Simulation summary

Q: What does DD-r²SCANH give for Ba1 Ga2 Se4 [Cccm] (under biaxial strain of +2.25% in the (010) plane, other dimensions fixed)?
A: The calculated E<sub>g</sub>^dir is 3.493 eV.

Task: estimate the hybrid DFT (HSE06) result for Fe1 Ge2 Sc1 Ta1 [C2/m].
Answer: average volume per atom 15.6 Å³ per atom

Q: What does r²SCAN+D3(BJ) give for As3 B5 P1 Sb1 [R3m] (under biaxial strain of +1% in the (0001) plane, other dimensions fixed)?
A: The hole effective mass (harmonic mean over directions) is 0.271 m₀.

Q: What does PET-OMat-S (machine-learned potential) give for Fe2 Mn3 Pd1 [P3m1] (fixed Mn<sub>3</sub>Fe<sub>2</sub>Ni cell)?
A: The bulk modulus K is 212 GPa.

Q: What does DFT (PBEsol) give for La3 Ni1 Rh2 Sn3 [P-62m]?
A: The ΔE<sub>f</sub> is -0.83 eV atom⁻¹.

Q: What does DFT (PBEsol) give for Hf4 Mn5 Zr1 [P4/mmm] (FM spin arrangement)?
A: The ΔE<sub>f</sub> is -0.14 eV atom⁻¹.

Task: estimate the DFT (LDA) result for Ag4 Br1 Cl2 I1 [Fmm2] (remark: doubtful: it includes the strain energy of another functional's geometry).
Answer: energy relative to the I-4 ordering 2.141 meV per atom

Q: What does DFT (PBEsol) give for Co3 Ni1 Si4 Zr2 [P-4m2]?
A: The ΔE<sub>f</sub> is -0.88 eV atom⁻¹.

Q: What does PET-OMat-S (machine-learned potential) give for Sc4TiMnNi6 [P-3m1]?
A: The average volume per atom is 14.6 Å³ per atom.

Q: What does DFT (PBEsol) give for Hf1 O5 Pb1 Si1 [C2/c]?
A: The ΔE<sub>f</sub> is -2.76 eV atom⁻¹.

Q: What does PBEsol+SOC give for rock-salt yttrium monotelluride [Fm-3m]?
A: The average volume per atom is 28.1 Å³ per atom.
Experiment gives it a volume of 28.30 Å³/atom (diffraction).

Task: estimate the DFT (LDA) result for Ag1 Cu1 Ga2 O4 [P-6m2].
Answer: average volume per atom 11.2 Å³ per atom

Task: estimate the DFT (LDA) result for SrPdAs2O6 [R3m].
Answer: calculated electronic band gap 1.03 eV

Q: What does SevenNet-0 (machine-learned potential) give for Ag1 Au3 O4 [P-1] (P-1 ordering, 43% unlike pairs)?
A: The average volume per atom is 16.3 Å³ per atom.

Task: estimate the GLLB-SC result for MgSn2I6 [C2/m].
Answer: electron effective mass 0.47 m₀

Q: What does r²SCAN+rVV10 give for Mn2 S8 Ti1 V1 [P-1] (P-1 ordering, 33% unlike pairs)?
A: The density of states within about 0.4 eV of the Fermi energy is 0.257 states/eV per atom, the DOS spin polarization near E<sub>F</sub> is 67.75 %, the maximum site-projected spin moment is 3.116 μB and the energy measured from that of the P-1 ordering with an unlike-pair fraction of 67% is -4.363 meV per atom.